Mg2HgZn2Se5 (I-4m2) (at 2 GPa) was studied in MN15-L, where its computed minimum vertical band gap equals 1.743 eV.
Within GAM, antiperovskite BiMg3N (at 15 GPa) (remark: doubtful: the gap is so narrow that the bands may be crossed or inverted) is found to have a computed minimum vertical band gap of 0.091 eV.
Within HSE06, YAgOSe (R-3m) is found to have a computed minimum vertical band gap of 1.655 eV.
ClSbSr2 (R-3m, #166) was studied in HSE12, where its computed minimum vertical band gap equals 1.819 eV and its m_h* (harmonic average over directions) equals 0.540 mₑ.
Within HSE06, Al2MgO4 spinel (Fd-3m, #227) (+1.2% uniaxial strain along [111]) is found to have a computed minimum vertical band gap of 7.075 eV.
Cs2F6GaRb (R-3, #148) was studied in LDA, where its computed minimum vertical band gap equals 6.050 eV.
Mg4CdS5 (I-4m2) was studied in PBEsol0, where its computed minimum vertical band gap equals 4.311 eV.
Within vdW-DF3-opt1, Al3GaN4 (R3m, #160) (at 4 GPa) is found to have a computed minimum vertical band gap of 3.198 eV. Measurements on Al0.75Ga0.25N (alloy, wurtzite, P63mc) find a band gap of 5.25 eV (film, 300 K, deep-UV photoluminescence).
Within HSE06, AlBGa2P4 (Amm2, #38) is found to have a computed minimum vertical band gap of 1.683 eV.
monoclinic Ga2O3 (-3% biaxial strain in the (001) plane) was studied in HSEsol, where its computed minimum vertical band gap equals 4.351 eV. In experiments on unstrained Ga2O3 (β, C2/m), the smallest direct gap is 4.9 eV (ARPES).
Within HSE06, α-quartz GeO2 (+0.8% uniaxial strain along [1-100]) is found to have a computed minimum vertical band gap of 5.524 eV. Experimentally, unstrained GeO2 (hexagonal, quartz type, P3121) has a band gap of 6.6 eV.
AlO3Y (P2_1/m, #11) was studied in B3LYP, where its computed minimum vertical band gap equals 4.701 eV.
zinc-blende AlP (F-43m, #216) was studied in HSE06, where its computed minimum vertical band gap equals 4.184 eV. In the lab, it shows a smallest direct gap of 3.62 eV.
BiO2 (C2/c, #15) (-2.4% uniaxial strain along [100]) was studied in DD-RSH-CAM, where its computed minimum vertical band gap equals 2.981 eV. In experiments on unstrained BiO2 (C2/c), the optical gap is 2.0 eV (at an unstated temperature).
BaMoSe4 (I4_1/a, #88) was studied in MN12-SX, where its computed minimum vertical band gap equals 1.456 eV.
CsAuHgTe2 (Cmme) was studied in sX-LDA, where its computed minimum vertical band gap equals 1.700 eV.
Within GLLB-SC, Zr2N2S (P-3m1) (-2.4% uniaxial strain along [0001]) is found to have a computed minimum vertical band gap of 2.667 eV.
CsH2I4K (I422, #97) (at 1 GPa) was studied in HSE06, where its computed minimum vertical band gap equals 4.792 eV.
AsHSr (P2_1/m, #11) was studied in HSE06, where its computed minimum vertical band gap equals 1.394 eV.
AsO4Sc (P2_1/c, #14) was studied in WC, where its computed minimum vertical band gap equals 1.843 eV.
Within GW (G₀W₀@r²SCAN), AlGaN3Sc (Imm2, #44) (at 7.5 GPa) is found to have a computed minimum vertical band gap of 3.596 eV.
MgS6Sr5 (C2/m, #12) (on the lattice of Ca5MgS6) was studied in HSE06, where its computed minimum vertical band gap equals 3.687 eV.
AlInP2 (P-4m2, #115) (at 2 GPa) was studied in DD-r²SCANH, where its computed minimum vertical band gap equals 2.315 eV. In experiments on Al0.5In0.5P (alloy, F-43m), the smallest direct gap is 2.61 eV (film, 6e+17 carriers per cm³, p-type cladding layer in laser structure, photoreflectance).
Within SCAN+rVV10, CaPb2Br5Cl (Cm) is found to have a computed minimum vertical band gap of 3.708 eV.
Within HSE06, PbLaAuSeTe2 (Cmcm) is found to have a computed minimum vertical band gap of 1.413 eV.
BaIn2Te4 (Cccm, #66) was studied in HSE06, where its computed minimum vertical band gap equals 1.900 eV.
Within DD-PBE0, Ag2O2Pb (C2/c, #15) is found to have a computed minimum vertical band gap of 2.599 eV.
Within HISS, HgMgS2 (Pmn2_1, #31) is found to have a computed minimum vertical band gap of 3.413 eV, a m_h* (harmonic average over directions) of 0.891 mₑ, a VRH shear modulus G of 13.37 GPa, an E_VRH of 36.12 GPa, a Poisson's ratio (Hill) of 0.351 and a polycrystalline longitudinal sound velocity of 3.295 km s⁻¹.
Within HISS, C8Hf3Si5 (P3m1, #156) is found to have a computed minimum vertical band gap of 1.734 eV.
GeO6SeSr (P312, #149) (on the lattice of SrGeTeO6) was studied in GW (G₀W₀@r²SCAN), where its computed minimum vertical band gap equals 4.867 eV.
Cd4HgSTe4 (R3m, #160) (+0.8% biaxial strain in the (0001) plane) was studied in HSE06, where its computed minimum vertical band gap equals 0.737 eV, its strain energy E_s equals 1.003 meV/atom and its avg. in-plane stress (+ = tension) equals 0.599 GPa.
InK2O4Sc (P2/m, #10) (on the lattice of K2TlInO4) was studied in TASK, where its computed minimum vertical band gap equals 4.401 eV.